First-principles data

Task: estimate the r2SCAN meta-GGA result for AuCu [I41/amd].
Answer: lattice constant a 3.799 Å, unit-cell edge length c 8.116 Å, mass density 14.77 g/cm^3, mean NN distance 2.686 Å and shortest interatomic contact 2.686 Å
As measured, AuCu (tetra-auricupride, P4/mmm) has a density of 15.03 g/cm³.

Task: estimate the r²SCAN+SOC result for the (001) surface of V10Mo [C2/m] (11.2 Å film).
Answer: E_vac − E_F 3.90 eV

Q: What does DFT (PBEsol) give for In incorporated on the Hf sublattice in BaPbHf2O6 [Amm2] (sublattice concentration 1/6) (remark: doubtful: the moment doesn't fit the electron count, so bands are partly filled on this k-mesh)?
A: The computed width of the largest electronic gap close to E_F is 3.846 eV and the computed gap between the highest occupied and lowest unoccupied levels is 0.000 eV.

Q: What does HSE03 give for a (110)-oriented surface of cubic CaZrF6 (12.0 Å slab)?
A: The valence band maximum below the vacuum level is 10.15 eV.

Task: estimate the DFT (PBEsol) result for Zr6TiVN2 [Cm].
Answer: mean atomic volume 17.4 Å3/atom

Q: What does HSE06+D3(BJ) give for a neutral S vacancy (site 1 of 5) in SnPt4S10 [C2/m] (30 atoms per supercell)?
A: The computed width of the largest electronic gap close to E_F is 0.620 eV and the computed gap between the highest occupied and lowest unoccupied levels is 0.620 eV.

Q: What does r2SCAN meta-GGA give for a neutral As vacancy (4-fold site) in ordered SrPd2P0.5As1.5 [P-4m2] (40 atoms per supercell)?
A: The electronic density of states near the Fermi level (within about 0.4 eV) is 0.496 states/eV per atom.

Q: What does rev-vdW-DF2 give for the (11-20) surface of MgZn4S3Te2 [R3m] (8.0 Å film) (remark: doubtful: it includes the strain energy of another functional's geometry)?
A: The E_surf is 0.30 J m⁻².

Q: What does MS0 give for Hf incorporated on the Zn sublattice (site 2 of 8) in ZnS [P3m1] (sublattice concentration 1/24) (remark: doubtful: it includes the strain energy of another functional's geometry)?
A: The ΔE_sub is 1.69 eV.

Task: estimate the HISS result for the (001) surface of UMoC2 [Pnma] (16.5 Å film) (remark: doubtful: it includes the strain energy of another functional's geometry).
Answer: E_surf 3.30 J m⁻²

Task: estimate the HSE06 hybrid DFT result for a neutral N vacancy in SrCaNI [P63mc] (32 atoms per supercell) (remark: doubtful: the run may have ended in a false, metastable or unconverged electronic or spin state).
Answer: computed width of the largest electronic gap close to E_F 1.157 eV, computed gap between the highest occupied and lowest unoccupied levels 0.000 eV, net μ_spin per cell 0.500 μ_B and largest local spin magnetic moment μ_spin 0.027 μ_B

Q: What does DFT-LDA give for a neutral Ga-on-As antisite (next to 1 Ga and 5 In) in In4Ga3As2Sb5 [P1] (28-atom cell, from the pure elements) (remark: doubtful: it includes the strain energy of another functional's geometry)?
A: The energy of formation is 0.41 eV.

Task: estimate the rev-vdW-DF2 result for VMoSe3Te [Imm2].
Answer: electronic density of states near the Fermi level (within about 0.4 eV) 0.448 states/eV per atom, spin polarisation near the Fermi level -16.80 % and largest local spin magnetic moment μ_spin 0.807 μ_B

Q: What does DFT-LDA give for InBiO2 [R-3m] (remark: doubtful)?
A: The electronic density of states near the Fermi level (within about 0.4 eV) is 0.201 states/eV per atom.

Q: What does vdW-DF-C09 give for the (001) surface of RhAg8 [I4/mmm] (4.1 Å film) (remark: doubtful)?
A: The electronic density of states near the Fermi level (within about 0.2 eV) is 0.545 states/eV per atom.

Q: What does HISS give for a (110)-oriented surface of Co4PdAl5 [P4/mmm] (6.0 Å slab) (remark: doubtful: it includes the strain energy of another functional's geometry)?
A: The E_surf is 1.25 J m⁻².

Q: What does r2SCAN meta-GGA give for ordered HfTa0.5Nb0.5CrN3 [C2] (remark: doubtful)?
A: The max. Γ phonon freq. (computed cell) is 663.8 cm-1 and the ΔE_mix vs. C2/m HfNbCrN3 and C2/m HfTaCrN3 is -4.539 meV atom⁻¹.

Task: estimate the r2SCAN meta-GGA result for a (110)-oriented surface of half-Heusler TaCoSn [F-43m] (4.2 Å slab).
Answer: E_surf 2.17 J m⁻²

Q: What does r2SCAN meta-GGA give for Zn incorporated on the Ga sublattice in ordered In0.5Ga0.5AlO3 [R3m] (sublattice concentration 1/4)?
A: The net μ_spin per cell is 1 μ_B and the largest local spin magnetic moment μ_spin is 0.377 μ_B.

Q: What does r2SCAN meta-GGA give for the (100) surface of RuPd2NiGe2 [P42/nmc] (3.7 Å film)?
A: The E_vac − E_F is 4.68 eV.

Q: What does r2SCAN meta-GGA give for Sr2Au2PAs [P-6m2]?
A: The lattice constant a is 4.421 Å, the unit-cell edge length c is 8.504 Å, the mass density is 7.789 g/cm^3, the mean NN distance is 2.801 Å and the shortest interatomic contact is 2.552 Å.

Q: What does B1WC give for Te substituting for Se (site 2 of 3) in Ba2GeSe4 [P21/m] (1 in 16)?
A: The computed width of the largest electronic gap close to E_F is 2.352 eV and the computed gap between the highest occupied and lowest unoccupied levels is 2.352 eV.

Task: estimate the DFT (PBEsol) result for Zr3Fe [Cmcm].
Answer: mean atomic volume 19.1 Å3/atom
In the lab, Zr3Fe (Cmcm) shows a volume of 20.09 Å³/atom (diffraction).

Task: estimate the DFT (PBEsol) result for a thin (100)-oriented layer of BaAl2S4 (thickness: approx. 8 Å, indexing: ordered cell, substitution: Te for outermost S).
Answer: valence band maximum below the vacuum level 5.78 eV

Task: estimate the HSE06 hybrid DFT result for TiWO3 [C2/m].
Answer: electronic density of states near the Fermi level (within about 0.2 eV) 0.347 states/eV per atom

Task: estimate the r2SCAN meta-GGA result for a neutral Al antisite on the Ag site (site 1 of 2) in Ag4Al3 [R3] (silver-rich, 28 atoms/cell).
Answer: energy of formation 0.27 eV

Task: estimate the HSE03 result for a (100)-oriented surface of CaAg2GeSi [I4mm] (8.5 Å slab).
Answer: computed VBM–CBM gap 0.00 eV

Task: estimate the DFT-LDA result for Si substituting for Ga (site 1 of 2) in Ga2AlAs3 [C2221] (1 in 8).
Answer: computed width of the largest electronic gap close to E_F 0.573 eV and computed gap between the highest occupied and lowest unoccupied levels 0.000 eV

Task: estimate the vdW-DF3-opt2 result for Ca2Pt2In3Sn [Cm].
Answer: electronic density of states near the Fermi level (within about 0.4 eV) 0.378 states/eV per atom

Q: What does SOGGA give for a neutral Rh vacancy in IrRhNiAl3 [P3m1] (36 atoms per supercell)?
A: The electronic density of states near the Fermi level (within about 0.4 eV) is 0.436 states/eV per atom.

Task: estimate the SevenNet-0 (machine-learned potential) result for Sr incorporated on the Mg sublattice in post-perovskite MgGeO3 (sublattice concentration 1/6).
Answer: ΔE_sub 0.63 eV

Task: estimate the TM result for a neutral Pt vacancy in PtCuAl2 [Fm-3m] (32-atom cell).
Answer: electronic density of states near the Fermi level (within about 0.4 eV) 0.234 states/eV per atom